{"formula": "orthorhombic W2RuPt", "sg": "Pmm2", "xc": "DFT (PBEsol)", "remark": "without LO-TO splitting", "top zone-centre optical mode [cm^-1]": 202}
{"formula": "cubic LaH2", "xc": "DFT (PBEsol)", "remark": "without LO-TO splitting", "top zone-centre optical mode [cm^-1]": 962}
{"formula": "rhombohedral CdTiO3", "xc": "PET-OMAD-S (machine-learned potential)", "remark": "without LO-TO splitting", "top zone-centre optical mode [cm^-1]": 668, "lab value": "highest zone-centre phonon = 694 cm⁻¹ (powder, Raman spectroscopy)"}
{"formula": "cubic RuTe2", "sg": "Pa-3", "xc": "DFT (PBEsol)", "remark": "without LO-TO splitting", "top zone-centre optical mode [cm^-1]": 235, "lab value": "highest zone-centre phonon = 247 cm⁻¹ (single crystal, 80 K, far-infrared reflectance peak)"}
{"formula": "tetragonal Ti2HfC3", "sg": "I4/mmm", "xc": "PET-OMAD-S (machine-learned potential)", "remark": "without LO-TO splitting", "top zone-centre optical mode [cm^-1]": 681}
{"formula": "B2 IrAl", "sg": "Pm-3m", "xc": "optB86b-vdW", "remark": "without LO-TO splitting", "top zone-centre optical mode [cm^-1]": 286}
{"formula": "trigonal ordered Mg0.5Zn0.5Te", "sg": "P3m1", "xc": "PET-OMAD-S (machine-learned potential)", "remark": "without LO-TO splitting", "top zone-centre optical mode [cm^-1]": 261}
{"formula": "trigonal SrGaSnH", "sg": "P3m1", "xc": "MACE-MPA-0 (machine-learned potential)", "remark": "without LO-TO splitting", "top zone-centre optical mode [cm^-1]": 1131}